According to PBEsol, hexagonal Ba2Ga3Ge [P6/mmm, no. 191] has a computed E_g of 0.00 eV. According to PBEsol, the tetragonal ThNCl(101) surface [P4/nmm, no. 129] (10.5 Å film) has a computed E_g of 2.68 eV. Measurements on bulk ThNCl (P4/nmm) find a band gap of 3.79 eV (UV-vis diffuse reflectance). At the HSE06 level, the trigonal InSn2Te3(11-20) surface [P-3m1, no. 164] (4.4 Å film) shows a computed E_g of 0.00 eV. According to HSE06, rhombohedral Ga4Al2N3AsP2 [R3, no. 146] has a computed E_g of 0.00 eV. At the HSE06 level, the tetragonal CaAuCuGe2(100) surface [I-4m2, no. 119] (6.3 Å film) shows a computed E_g of 0.00 eV. According to HSE06, the tetragonal CoPtNi2Al4(110) surface [P4mm, no. 99] (6.1 Å film) has a computed E_g of 0.00 eV. According to HSE06, tetragonal CaY4Pt5 [P4/mmm, no. 123] has a computed E_g of 0.00 eV. According to SG4, a (001)-oriented slab of MoNi2 (about 11 Å thick) has a computed E_g of 0.00 eV. According to PBEsol+DMFT, the hexagonal Ti6CoSe2(10-10) surface [P-62m, no. 189] (5.9 Å film) has a computed E_g of 0.00 eV. At the LDA level, the (11-20) surface of ScZn2 [P6/mmm] (4.3 Å film) shows a computed E_g of 0.00 eV. According to GW (G0W0 from PBEsol), trigonal MgBe2P2 [P-3m1, no. 164] has a computed E_g of 1.20 eV. At the HISS level, the (11-20) surface of Cd3Hg2S2Te3 [R3m] (6.6 Å film) shows a computed E_g of 2.14 eV. At the PBEsol level, the tetragonal IrCo8(001) surface [I4/mmm, no. 139] (3.5 Å film) shows a computed E_g of 0.00 eV. According to HSE12, monoclinic Sn2GeSi4C3 [Cm, no. 8] has a computed E_g of 0.00 eV. At the HSE06 level, the monoclinic Au5Zn2(001) surface [C2/c, no. 15] (11.0 Å film) shows a computed E_g of 0.00 eV. At the PBEsol level, trigonal TiMo3Ga2C2 [P3m1, no. 156] shows a computed E_g of 0.00 eV.